LiP5 in Pna21, (100) facet, 5.2 Å film; HSE06@PBE; valence band maximum below the vacuum level: 4.95 eV
MgCuAs in P4/nmm, (001) facet, 6.2 Å film; rev-vdW-DF2 (remark: doubtful: it includes the strain energy of another functional's geometry); surface energy per unit area: 0.72 J m-2
Si3H, sheet, with Br for the outermost H; r2SCAN meta-GGA; electron affinity (EA): 4.42 eV
WTeSe in Pm, sheet, 1 layer; r²SCAN+rVV10 (remark: doubtful); electron affinity (EA): 4.79 eV
In2BrCl, sheet; DFT (PBEsol) (remark: doubtful); electron affinity (EA): 2.60 eV
K3Sb in P63/mmc, (0001) surface, 21.4 Å film; DFT (PBE) (remark: doubtful: it includes the strain energy of another functional's geometry); surface energy per unit area: 0.18 J m-2
face-centered cubic Ir; DFT (PBE); atomic volume: 14.5 Å3/atom [measured: volume = 14.15 Å³/atom (diffraction)]
La2NiS4 in I4/mmm, (100) facet, 7.0 Å film; DFT (PBE); work function: 4.93 eV
Hf2ZrTiN4Br4 in Fmm2, sheet, 1 layer; PBE+D3(BJ); cleavage energy: 0.26 J m-2
Cs4MnCoS4 in I222; DFT (PBE); transverse sound velocity vt of the polycrystalline aggregate: 1.462 km s⁻¹; Debye temperature derived from elastic moduli: 153.7 K
In4GaAs2Sb3 in Cm; PET-MAD-S 1.6 (machine-learned potential); atomic volume: 31.1 Å3/atom
ZrTiO4 in P21, (001) facet, 5.1 Å film; r2SCAN meta-GGA; calculated lowest direct bandgap: 3.190 eV [measured: bulk ZrTiO4 (alloy, Pbcn): band gap = 3.65 eV (diffuse reflectance at room temperature)]
CoCuSi2 in Pmc21; PET-OMat-S (machine-learned potential) (remark: doubtful: it relaxed to a cell whose proportions differ from the given one's by over 8%); bulk modulus K: 144 GPa
In3P2Sb in Imm2, (010) facet, 12.9 Å film; PBEsol+D3(BJ); valence band maximum below the vacuum level: 4.48 eV
NbC, (001) film, about 9 Å thick, with In for the outermost Nb; DFT (PBEsol); mean distance to the closest neighbouring atom: 2.232 Å; vertical height h between the lowest and highest atoms: 7.347 Å; substituent–host nearest-neighbor distance in the film: 2.240 Å
BaSrHfTiO6 in I-4; DFT (PBE) (remark: doubtful: it includes the strain energy of another functional's geometry); heat of formation: -3.25 eV/atom
Mg4STe3 in P3m1, Bi-for-Te substitution (BiTe) (site 2 of 3), 1 in 12; WC (remark: doubtful: the moment doesn't fit the electron count, so bands are partly filled on this k-mesh); total magnetization of the cell: 0.672 μB; maximum site-projected spin moment: 0.158 μB
rhombohedral perovskite CsGeCl3, (11-20) facet, 7.7 Å film; DFT (PBE); valence band maximum below the vacuum level: 5.96 eV
HfZrSi2O8 in I-4m2, Ge-for-Si substitution (GeSi) (site 1 of 2), 1 in 6; MACE-MPA-0 (machine-learned potential); energy of substitution: 3.76 eV
WSSe in Cm, sheet, 1 layer; r²SCAN+rVV10; valence band maximum below the vacuum level: 5.56 eV
AgReO4 in I41/a; HSE06@PBE; calculated lowest direct bandgap: 3.917 eV
Ru3Ga4 in P-1, neutral Ru vacancy (10-fold site), 35-atom cell, Ga-rich; DFT (PBE) (remark: doubtful: it includes the strain energy of another functional's geometry); formation energy: 0.15 eV
PbZnO2 in P4mm, sheet, 1 layer; rVV10; cleavage energy: 0.43 J m-2
fcc Ti, (001) facet, 8.2 Å film; PW91; density of electronic states g(E) within roughly 0.2 eV on either side of the Fermi level: 1.708 states/eV per atom